GGA-PBE gives Hf₃MoSi₄ in No. 6 a formation energy from the elements of -0.6 eV/atom.

GGA-PBE predicts that Fe2CoAu in P4/mmm has a formation energy from the elements of 0.1 eV/atom.

SevenNet-0 (machine-learned potential) predicts that BaCaTi2O6 in Fm-3m has a formation energy from the elements of -3.1 eV/atom.

SevenNet-l3i5 (machine-learned potential) predicts that Hf2InC MAX phase in P63/mmc has a formation energy from the elements of -0.8 eV/atom.

WC gives Hf3Ta5Si8 in Pm a formation energy from the elements of -0.6 eV/atom.

GGA-PBE gives AlBPSb in No. 160 a formation energy from the elements of -0.1 eV/atom.

r2SCAN meta-GGA predicts that Cd₃PAs in No. 67 has a formation energy from the elements of 0.0 eV/atom.

GGA-PBE predicts that PdVSi2 in Pmc21 has a formation energy from the elements of -0.4 eV/atom.

GGA-PBEsol predicts that In3Al5As8 in P3m1 has a formation energy from the elements of -0.3 eV/atom.

r2SCAN+D3(BJ) predicts that 2H-CuGaO₂ in No. 194 (remark: doubtful: it includes the strain energy of another functional's geometry) has a formation energy from the elements of -1.5 eV/atom.

GGA-PBEsol gives HfTaO4 in P-4m2 (remark: doubtful: it includes the strain energy of another functional's geometry) a formation energy from the elements of -2.9 eV/atom.

GGA-PBEsol gives Ga6AlN3As4 in R3m a formation energy from the elements of -0.1 eV/atom.

GGA-PBE predicts that Al2PAs in Pmn21 has a formation energy from the elements of -0.6 eV/atom.

GGA-PBEsol gives Na2Li2TeSe3 in P3m1 (remark: doubtful: it includes the strain energy of another functional's geometry) a formation energy from the elements of -0.8 eV/atom.

DFT-LDA gives SbB₃N₄ in No. 12 a formation energy from the elements of -1.0 eV/atom.

GGA-PBE predicts that Bi2GaInSe6 in P-6m2 has a formation energy from the elements of -0.3 eV/atom.

DFT-LDA gives ordered MgS₀.₈Te₀.₂ in No. 87 a formation energy from the elements of -1.3 eV/atom.

GGA-PBE predicts that Ag₂NiSn in No. 59 has a formation energy from the elements of 0.1 eV/atom.

GGA-PBEsol predicts that RuNiSi in No. 216 has a formation energy from the elements of 0.0 eV/atom.

Experiment gives In4Te3 (Pnnm) a formation enthalpy of -235.5 kJ/mol, or -0.3487 eV/atom (powder, 298.15 K, bomb calorimetry of the reaction with Te to InTe). optB88-vdW gives In₄Te₃ in No. 166 a formation energy from the elements of -0.4 eV/atom.

GGA-PBE gives Li₂BC₂ in No. 139 a formation energy from the elements of 0.7 eV/atom.

PW91 gives ScAlN2 in P3m1 (remark: doubtful: it includes the strain energy of another functional's geometry) a formation energy from the elements of -1.5 eV/atom.

AM05 gives Cd3ZnTe4 in Cmmm a formation energy from the elements of -0.2 eV/atom.

Experiment gives LuH2 (Fm-3m) a formation enthalpy of -49.5 kcal/mol (from dissociation pressures). GGA-PBEsol gives fluorite-type LuH2 in Fm-3m a formation energy from the elements of -0.7 eV/atom.